First-principles data

- Cu₂Ni₅ in C2/m: HSE06 hybrid DFT (remark: doubtful) ΔE_f 0.0 eV atom⁻¹
- BiSnAu in F4̄3m: r2SCAN meta-GGA ΔE_f 0.0 eV atom⁻¹
- AlZn₂Sc₂ in P4/mbm: AM05 (remark: doubtful: it includes the strain energy of another functional's geometry) ΔE_f -0.3 eV atom⁻¹
- NbTiSe₄ in C2/m: DFT-LDA (remark: doubtful: it includes the strain energy of another functional's geometry) ΔE_f -0.8 eV atom⁻¹
- Zr3ZnIn2 in P4/mmm: vdW-DF-cx (remark: doubtful: it includes the strain energy of another functional's geometry) ΔE_f -0.3 eV atom⁻¹
- Cu₄PdMg₅ in P4/mmm: HSE06 hybrid DFT (remark: doubtful: it includes the strain energy of another functional's geometry) ΔE_f -0.3 eV atom⁻¹
- Sn₃MoHfSe₁₀ in Cm: TM (remark: doubtful: it includes the strain energy of another functional's geometry) ΔE_f -0.6 eV atom⁻¹
- Sc4Si3Ge in Cm: rMS-RPBEl (remark: doubtful: it includes the strain energy of another functional's geometry) ΔE_f -0.8 eV atom⁻¹
- Sn₃Pt₄GeSe₄ in P1: PET-OMat-S (machine-learned potential) ΔE_f -0.5 eV atom⁻¹
- MgZn2Cd3SeSTe4 in Cm: SG4 (remark: doubtful: it includes the strain energy of another functional's geometry) ΔE_f -0.5 eV atom⁻¹
- Pt₂Nb in I4/mmm: GGA-PBEsol ΔE_f -0.7 eV atom⁻¹
- Ga₁₂Te₃Se₃S₄ in P2/m: vdW-DF2 (remark: doubtful: it includes the strain energy of another functional's geometry) ΔE_f -0.2 eV atom⁻¹
- CuPd₂Pt₃ in P3̄m1: SCAN+rVV10 (remark: doubtful: it includes the strain energy of another functional's geometry) ΔE_f -0.1 eV atom⁻¹
- Ta3V3Co10 in Imm2: PET-OMat-S (machine-learned potential) ΔE_f -0.2 eV atom⁻¹
- NiWO4 in C2/m: r2SCAN meta-GGA ΔE_f -2.0 eV atom⁻¹; vs experiment: NiWO4 (P2/c): formation enthalpy = -1130 kJ/mol (298 K, Kubaschewski's thermochemical tables)
- Sn₂Hg₂Cu₄SeSTe₆ in Cm: r2SCAN meta-GGA ΔE_f -0.2 eV atom⁻¹
- Al₆AgNiCu₄ in I4/mmm: DFT-LDA (remark: doubtful: it includes the strain energy of another functional's geometry) ΔE_f -0.2 eV atom⁻¹
- GaInAgLa in F4̄3m: MACE-MPA-0 (machine-learned potential) ΔE_f -0.4 eV atom⁻¹
- Sr₄Ba₂Te₅S in P1̄: GGA-PBEsol ΔE_f -1.8 eV atom⁻¹
- Al₃ZnRu₂ in P4/mmm: PET-MAD-S 1.6 (machine-learned potential) ΔE_f -0.6 eV atom⁻¹
- InAgSe₂O₈ in C2/m: MS2 (remark: doubtful: it includes the strain energy of another functional's geometry) ΔE_f -0.8 eV atom⁻¹
- NiNbO4 in C2/m: r2SCAN+rVV10 ΔE_f -2.1 eV atom⁻¹
- Nb₂PdS₄Se₂ in C2/m, two-dimensional crystal, layer number N = 1: r2SCAN+D3(BJ)-ATM ΔE_f -0.9 eV atom⁻¹
- Zn₂AuMg₅ in I4/mcm: GGA-PBEsol ΔE_f -0.2 eV atom⁻¹
- Ca₄H₃F₅ in Pm: GGA-PBEsol ΔE_f -2.7 eV atom⁻¹
- LaB₂C₆ in P6/mmm: GGA-PBEsol ΔE_f -0.2 eV atom⁻¹
- CaBa₈Se₃Te₆ in P31m: DFT-LDA ΔE_f -1.9 eV atom⁻¹
- D019 Rh₃Mo in P6₃/mmc: r2SCAN meta-GGA (remark: doubtful: it includes the strain energy of another functional's geometry) ΔE_f -0.3 eV atom⁻¹
- ZnIr₆Ti₅ in Immm: GGA-PBEsol ΔE_f -0.8 eV atom⁻¹
- Hg₂Mg₂Te₃Se in Pm: WC ΔE_f -0.6 eV atom⁻¹
- ZnBeSiGeAs₄ in I4̄: HSE06 hybrid DFT ΔE_f -0.3 eV atom⁻¹
- Ru₆ZrSc₅ in Immm: DFT-LDA (remark: doubtful: it includes the strain energy of another functional's geometry) ΔE_f -0.6 eV atom⁻¹